AlVTe2O8 (P21/c) was studied in LAK, where its calculated band-gap energy equals 3.13 eV. Experimentally, AlVTe2O8 (P21/c) has a band gap of 2.9 eV (UV-vis diffuse reflectance). scheelite-type SrWO$_{4}$ (r2SCAN-optimized structure) was studied in HSE06 with spin-orbit coupling, where its calculated band-gap energy equals 6.03 eV. Within BLYP, Re$_{2}$C (P6$_{3}$/mmc) is found to have a lattice parameter along the a axis of 2.900 angstrom and a lattice parameter c of 9.990 angstrom. Experiment gives it a = 2.842, c = 9.858 Å (powder XRD). VOCl (Pmmn) was studied in vdW-DF-cx, where its V spin moment equals 1.15 μB. Experimentally, it has an ordered moment of 1.48 μB (orthorhombic, for V, 4 K). DyCuGe (P6$_{3}$mc) was studied in r2SCAN+D4, where its mean atomic volume equals 18.5 Å³/atom. Within HSE06+D3, InSb$_{2}$S$_{4}$Cl (C2/m) is found to have a calculated band-gap energy of 2.17 eV. Experimentally, it has a band gap of 1.8 eV (UV-vis diffuse reflectance). Ca5(PO4)3F (P63/m) was studied in PBE0, where its B$_{0}$ equals 88 GPa. In experiments on it, the bulk modulus is 98 GPa (fluorapatite). gamma-TiAl (P4/mmm) was studied in r2SCAN+D3, where its B$_{0}$ equals 126 GPa. In experiments on TiAl (γ, P4/mmm), the bulk modulus is 111 GPa.